{"compound": "orthorhombic AgBi₂In", "space_group": "Immm", "method": "PET-OMAD-S (machine-learned potential)", "remark": "without LO-TO splitting", "highest phonon wavenumber at q = 0 (without LO–TO splitting) [1/cm]": 141}
{"compound": "trigonal AsCd₂Cl", "space_group": "P3m1", "method": "PBE", "remark": "without LO-TO splitting", "highest phonon wavenumber at q = 0 (without LO–TO splitting) [1/cm]": 199}
{"compound": "Ga2TeSe", "space_group": "P-6m2", "method": "PBEsol+D3", "remark": "without LO-TO splitting", "highest phonon wavenumber at q = 0 (without LO–TO splitting) [1/cm]": 305}
{"compound": "CdMg4S5", "space_group": "R3m", "method": "PET-OMAD-S (machine-learned potential)", "remark": "without LO-TO splitting", "highest phonon wavenumber at q = 0 (without LO–TO splitting) [1/cm]": 395}
{"compound": "monoclinic Fe₃Mn", "space_group": "P2/m", "method": "MACE-MPA-0 (machine-learned potential)", "remark": "without LO-TO splitting", "highest phonon wavenumber at q = 0 (without LO–TO splitting) [1/cm]": 227}
{"compound": "zircon-type O₄PY", "system": "shear strain of +6.75% between the [100] and [001] directions", "method": "r2SCAN", "remark": "without LO-TO splitting", "highest phonon wavenumber at q = 0 (without LO–TO splitting) [1/cm]": 1065, "experiment": "unstrained O4PY (I41/amd): highest zone-centre phonon 1056 cm⁻¹ (295 K, micro-Raman)"}
{"compound": "WS2", "system": "sheet, -1% biaxial strain in its plane", "method": "revPBE", "remark": "without LO-TO splitting", "highest phonon wavenumber at q = 0 (without LO–TO splitting) [1/cm]": 428}
{"compound": "orthorhombic ordered In₀.₅Al₀.₂₅Ga₀.₂₅P₀.₇₅As₀.₂₅", "space_group": "Pmm2", "system": "2 GPa", "method": "r2SCAN", "remark": "without LO-TO splitting", "highest phonon wavenumber at q = 0 (without LO–TO splitting) [1/cm]": 410}
{"compound": "fluorite-type Al₂Au", "system": "uniaxially strained by -0.8% along [001]", "method": "PBE", "remark": "without LO-TO splitting", "highest phonon wavenumber at q = 0 (without LO–TO splitting) [1/cm]": 258}
{"compound": "Mg2SSe", "space_group": "R-3m", "system": "+1.2% biaxial strain in the (11-20) plane", "method": "PBEsol+D3(BJ)", "remark": "without LO-TO splitting", "highest phonon wavenumber at q = 0 (without LO–TO splitting) [1/cm]": 356}
{"compound": "OZn", "method": "LDA", "remark": "without LO-TO splitting", "highest phonon wavenumber at q = 0 (without LO–TO splitting) [1/cm]": 555, "experiment": "highest zone-centre phonon 551.7 cm⁻¹ (single crystal, 10 K, inelastic neutron scattering)"}
{"compound": "Cs2HfI6", "space_group": "Fm-3m", "system": "+2% biaxial strain in the (110) plane", "method": "PBEsol", "remark": "without LO-TO splitting", "highest phonon wavenumber at q = 0 (without LO–TO splitting) [1/cm]": 152}
{"compound": "orthorhombic CoMnPdPt", "space_group": "Pmmm", "method": "MACE-MPA-0 (machine-learned potential)", "remark": "without LO-TO splitting", "highest phonon wavenumber at q = 0 (without LO–TO splitting) [1/cm]": 210}
{"compound": "orthorhombic MoO₉Se₂", "space_group": "Cmmm", "method": "PET-OMat-S (machine-learned potential)", "remark": "without LO-TO splitting", "highest phonon wavenumber at q = 0 (without LO–TO splitting) [1/cm]": 761}
{"compound": "cubic ordered PbTe₀.₇₅Se₀.₂₅", "space_group": "Pm-3m", "method": "MACE-MPA-0 (machine-learned potential)", "remark": "without LO-TO splitting", "highest phonon wavenumber at q = 0 (without LO–TO splitting) [1/cm]": 74}
{"compound": "B2 RhY", "space_group": "Pm-3m", "method": "PBEsol", "remark": "without LO-TO splitting", "highest phonon wavenumber at q = 0 (without LO–TO splitting) [1/cm]": 146}
{"compound": "1T-NiTe₂", "space_group": "P-3m1", "system": "(10-10)-plane biaxial strain: +1.5%", "method": "PBE+D3(BJ)", "remark": "without LO-TO splitting", "highest phonon wavenumber at q = 0 (without LO–TO splitting) [1/cm]": 220}
{"compound": "cubic BaO₃Sn", "method": "PET-OMat-S (machine-learned potential)", "remark": "without LO-TO splitting", "highest phonon wavenumber at q = 0 (without LO–TO splitting) [1/cm]": 567, "experiment": "highest zone-centre phonon 723 cm⁻¹ (cubic perovskite, single crystal, LO3 mode, flux-grown, far-IR spectroscopy)"}
{"compound": "orthorhombic ordered Si₀.₅Ge₀.₅", "space_group": "Pmma", "system": "(010)-plane biaxial strain: +1%", "method": "MACE-MPA-0 (machine-learned potential)", "remark": "without LO-TO splitting", "highest phonon wavenumber at q = 0 (without LO–TO splitting) [1/cm]": 398, "experiment": "Si0.5Ge0.5 (diamond-type random alloy, Fd-3m): highest zone-centre phonon 490 cm⁻¹ (film, 300 K, Raman scattering)"}
{"compound": "orthorhombic MoTi", "space_group": "Cmmm", "system": "uniaxially strained by +2% along [001]", "method": "LDA", "remark": "without LO-TO splitting", "highest phonon wavenumber at q = 0 (without LO–TO splitting) [1/cm]": 239}
{"compound": "tetragonal PTa", "space_group": "I4₁md", "system": "shear strain of +1.12% between the [100] and [001] directions", "method": "PBE", "remark": "without LO-TO splitting", "highest phonon wavenumber at q = 0 (without LO–TO splitting) [1/cm]": 404, "experiment": "unstrained PTa (non-centrosymmetric body-centred tetragonal (NbAs type), I41md): highest zone-centre phonon 410.9 cm⁻¹ (single crystal, 300 K, polarized micro-Raman)"}
{"compound": "tetragonal ordered Na₀.₅Li₀.₅H", "space_group": "P4/mmm", "method": "PET-OMAD-S+D3(BJ) (machine-learned potential)", "remark": "without LO-TO splitting", "highest phonon wavenumber at q = 0 (without LO–TO splitting) [1/cm]": 1079}
{"compound": "monoclinic B₃CTi₄", "space_group": "Pm", "method": "PET-OMAD-S (machine-learned potential)", "remark": "without LO-TO splitting", "highest phonon wavenumber at q = 0 (without LO–TO splitting) [1/cm]": 791}
{"compound": "trigonal Au₃CsSe₂", "space_group": "P-3m1", "system": "(10-10)-plane biaxial strain: -0.75%", "method": "PBEsol", "remark": "without LO-TO splitting", "highest phonon wavenumber at q = 0 (without LO–TO splitting) [1/cm]": 245}